1. CsKAg2ZrS4 (space group P2), +1.2% biaxial strain parallel to (010): r2SCAN (remark: without LO-TO splitting) maximum zone-center phonon frequency (no LO-TO splitting) 369 cm⁻¹
2. TaRu (space group P4/nmm): AM05 DOS near EF (about ±0.2 eV) 0.887 states/eV per atom, mean Fermi speed 3.149 10⁵ m/s
3. LiBr2 (space group P-1): r2SCAN min. optical phonon freq. at Γ (imag. as negative) 33.36 cm⁻¹, orientationally averaged electronic relative permittivity εr,∞ 3.602, long-wavelength refractive index n∞ averaged over polarisation directions 1.898
4. Cu, under uniaxial strain of -2% in the [001] direction: GFN1-xTB (tight binding) mean atomic volume 14.0 Å³ per atom [lab value: unstrained Cu (Fm-3m): volume = 11.58 Å³/atom (diffraction)]